SnAgPd₂ (P4/mmm, #123), on the lattice of Au2AgSn | DFT (r2SCAN) | average nearest-neighbour interatomic distance 2.858 angstrom | avg. NN distance at the Pd site (10 neighbors) 2.950 angstrom
InAgSeTe (I2₁2₁2₁, #24) | hybrid DFT (HSE06) | calculated band gap E_g 0.94 eV
alpha-silver gallium oxide, -3% biaxial strain in the (0001) plane, other dimensions held | rVV10 | calculated minimum direct band gap 1.873 eV; vs measured: unstrained AgGaO2 (Pna21): band gap 2.2 eV (powder)
Sn2PtSe6 (P-31m), -0.75% biaxial strain in the (0001) plane | r²SCAN+rVV10 | perpendicular strain ε_⊥ along the (0001) normal 0.776 %
W₂InCsO₈ (P3̄m1, #164), -3% biaxial strain in the (10-10) plane | DFT (r2SCAN) | static dielectric constant 5.4
Ag₂SrP₄ (I4/mmm, #139) | PET-MAD-S 1.6 (machine-learned potential) | elastic modulus C44 15.19 GPa | VRH Poisson's ratio 0.341 | v_L (polycrystal) 4.412 km/s | v_t (polycrystal) 2.169 km/s | Debye characteristic temperature from elastic data 258.7 K
Zn₅S₂SeTe₂ (Cm, #8), -2% biaxial strain in the (001) plane | hybrid DFT (HSE06) | volume 23.4 Å³/atom
bismuth stannate (C2/m, #12), at 12 GPa | evGW0@PBEsol | calculated minimum direct band gap 2.830 eV